Q: What does PBEsol give for monoclinic ordered CdS₀.₂₅Se₀.₅Te₀.₂₅ [Pm, no. 6] (-2% biaxial strain in the (001) plane)?
A: The volume is 28.2 Å³/atom.

Task: estimate the rev-vdW-DF2 result for SnC [P-6m2].
Answer: volume 14.7 Å³/atom

Q: What does PBEsol give for C40 vanadium disilicide?
A: The volume is 12.5 Å³/atom.
In the lab, it shows a volume of 12.82 Å³/atom (diffraction).

Q: What does PBE give for orthorhombic GeAs₂STe₃ [Imm2, no. 44] (at 3 GPa)?
A: The volume is 25.9 Å³/atom.

Q: What does PET-MAD-S 1.6 (machine-learned potential) give for A-type lanthanum oxide?
A: The volume is 16.3 Å³/atom.
Measurements on La2O3 (Ia-3) find a volume of 18.62 Å³/atom (diffraction).

Task: estimate the PET-OMAD-S (machine-learned potential) result for tetragonal GeZr₄O₁₀ [I4/mmm, no. 139] (at 4 GPa).
Answer: volume 10.4 Å³/atom

Q: What does SevenNet-l3i5+D3(BJ) (machine-learned potential) give for monoclinic Si₂COS [Cc, no. 9] (-2.4% uniaxial strain along [010])?
A: The volume is 15.4 Å³/atom.

Q: What does PBE give for rhombohedral AgIn₂ [R3̄m, no. 166]?
A: The volume is 23.8 Å³/atom.
Measurements on AgIn2 (I4/mcm) find a volume of 22.17 Å³/atom (diffraction).